When Pb3ZrTiSnO9 (space group Pm) is calculated with GGA-PBEsol, the ΔE_mix vs. Pm Pb3ZrTi2O9 and Pm Pb3ZrSn2O9 is -0.122 meV atom⁻¹.
We ran HSE on the (010) surface of ZrTiS4 (space group P21/m) (5.5 Å film) and found that its calculated electronic band gap is 1.3 eV.
We ran GGA-PBEsol on KRb3F2Cl2 (space group Pm) (remark: doubtful: it includes the strain energy of another functional's geometry) and found that its ΔE_mix vs. Pma2 Rb2FCl and Pma2 K2FCl is 9.332 meV atom⁻¹.
We ran MACE-MPA-0 (machine-learned potential) on ScAl2N3 (space group Cc) and found that its K0 is 156 GPa.
We ran GGA-PBE on the (10-10) surface of Ba3Al3SiGe2 (space group R32) (4.4 Å film) and found that its calculated electronic band gap is 0.0 eV.
We ran GGA-PBE on a neutral Mn interstitial in Rb3Mn2Cl7 (space group I4/mmm) (24-atom cell) and found that its total spin magnetic moment of the cell is 23 μB and its max. atomic spin moment ms is 4.264 μB.
When a neutral aluminum-on-platinum antisite (AlPt) in intermetallic PtInAl (space group F-43m) (vs. pure elements, 24 atoms/cell) is calculated with LDA (remark: doubtful: it includes the strain energy of another functional's geometry), the energy of formation is 1.8 eV.
When an ultrathin sheet of Bi2Sb2Se3Te3 (space group Cm) (1-layer) is calculated with PBE+D3 (remark: doubtful), the valence band maximum below the vacuum level is 5.4 eV.
We ran GGA-PBEsol on a germanium-for-silicon substitution (GeSi) (site 1 of 2) in sodium silicide NaSi (space group C2/c) (substitution level 1/16) (remark: doubtful) and found that its calculated largest energy gap near the Fermi level is 1.057 eV.
When HfPtSSe3 (space group Cm) is calculated with PBE+D3(BJ), the calculated min. direct gap is 0.955 eV.
When ordered Ge0.25Si0.75 (space group R3m) is calculated with GGA-PBEsol, the average volume per atom is 21 A^3/atom.
We ran GGA-PBEsol on the (111) face of platinum sulfide PtS2 (space group Pa-3) (10.1 Å thick layer) and found that its valence band maximum below the vacuum level is 5.9 eV.
When the (111) surface of Cu2O (space group Pn-3m) (5.0 Å film) is calculated with GGA-PBEsol (remark: doubtful: it includes the strain energy of another functional's geometry), the surface energy per unit area is 0.9 J m-2.
When an ultrathin sheet of SiSSe is calculated with r²SCAN, the calculated electronic band gap is 1.1 eV.
When a zirconium-for-lithium substitution (ZrLi) in intermetallic LiMg7 (space group P-6m2) (dopant: Zr, 16.7%) is calculated with r²SCAN, the lattice constant a is 6.335 Å, the unit-cell edge length c is 5.122 Å, the average nearest-neighbor distance at the 12-coordinate dopant site is 3.155 Å and the relative variation of the volume per atom is 0.562 %.
We ran r²SCAN on a phosphorus-for-carbon substitution (PC) (site 1 of 2) in CSi3 (space group P3m1) (substitution level 1/8) and found that its lattice constant a is 3.485 Å, its unit-cell edge length c is 11.67 Å, its average nearest-neighbor distance at the 4-coordinate dopant site is 2.313 Å and its relative variation of the volume per atom is 4.259 %.
We ran GGA-PBE on a tungsten-for-niobium substitution (WNb) in TaNbCN (space group Pmm2) (substitution level 1/8) and found that its density of states within about 0.4 eV of the Fermi energy is 0.486 states/eV per atom.
When the (11-20) face of molybdenum phosphide MoP (space group P-6m2) (14.6 Å thick layer) is calculated with GGA-PBEsol (remark: doubtful: it includes the strain energy of another functional's geometry), the surface energy per unit area is 2.7 J m-2.
When a (10-10)-oriented ordered W0.5Mo0.5C surface (space group P-3m1) (10.1 Å thick layer) is calculated with GGA-PBEsol, the density of states within about 0.2 eV of the Fermi energy is 0.364 states/eV per atom.
We ran GGA-PBEsol on a neutral vacancy on the silicon sublattice (VSi) (site 2 of 3) in ordered PtGe0.25Si0.75 (space group Pmc21) (32 atoms/cell) and found that its density of states within about 0.4 eV of the Fermi energy is 0.244 states/eV per atom.
Experiment gives ZnGeN2 (Pna21) a band gap of 3.2 eV (powder, diffuse reflectance at room temperature). We ran HSE on orthorhombic ZnGeN2 (space group Pna21) and found that its calculated electronic band gap is 3.4 eV.
When a gold-for-manganese substitution (AuMn) in L12 MnPt3 (space group Pm-3m) (substitution level 1/8) is calculated with vdW-DF-cx, the density of states within about 0.4 eV of the Fermi energy is 0.884 states/eV per atom, the spin polarization P close to the Fermi level is 23.90 %, the total spin magnetic moment of the cell is 29.1 μB and the max. atomic spin moment ms is 3.893 μB.
We ran rigid-ion Morse (force field) on the zinc zirconium oxide ZnZrO3 (space group R3c) and found that its stiffness matrix element C44 is 111.4 GPa.
When a carbon-for-nitrogen substitution (CN) (next to 1 Hf and 5 Ti) in ordered Hf0.4Ti0.6N (space group I4/mmm) (substitution level 1/25) is calculated with GGA-PBEsol, the density of states within about 0.4 eV of the Fermi energy is 0.377 states/eV per atom.
We ran r²SCAN on Cs3CuO (space group P63/mmc) and found that its average volume per atom is 40 A^3/atom.
When the barium strontium hafnium oxide BaSrHf2O6 (space group I-42m) is calculated with MACE-MPA-0+D3(BJ) (machine-learned potential), the average volume per atom is 14 A^3/atom.
We ran PET-OMAD-S (machine-learned potential) on the barium magnesium silicide BaMgSi (space group P4/nmm) and found that its formation enthalpy is -0.4 eV/atom.
We ran GGA-PBEsol on the vanadium hydride V2H (space group I41/amd) and found that its density of states within about 0.4 eV of the Fermi energy is 0.677 states/eV per atom.
We ran GGA-PBE on a bismuth-for-germanium substitution (BiGe) (next to 4 Si) in ordered Si0.5Ge0.5 (space group P3m1) (substitution level 1/16) and found that its lattice constant a is 4.007 Å, its unit-cell edge length c is 13.03 Å, its average nearest-neighbor distance at the 4-coordinate dopant site is 2.670 Å and its relative variation of the volume per atom is 2.648 %.
We ran r²SCAN on a neutral Ca-on-Li antisite in Li2CaSiO4 (space group I-42m) (32-atom cell) and found that its calculated largest energy gap near the Fermi level is 5.523 eV and its calculated HOMO-LUMO energy gap ΔEHL is 0.484 eV.
We ran GGA-PBEsol on a (0001)-oriented A-La2O3 surface (18.1 Å thick layer) and found that its valence band maximum below the vacuum level is 5.5 eV.
When Al3Ga3Sb2As4 (space group P3m1) is calculated with r2SCAN+D3(BJ), the calculated electronic band gap is 0.1 eV.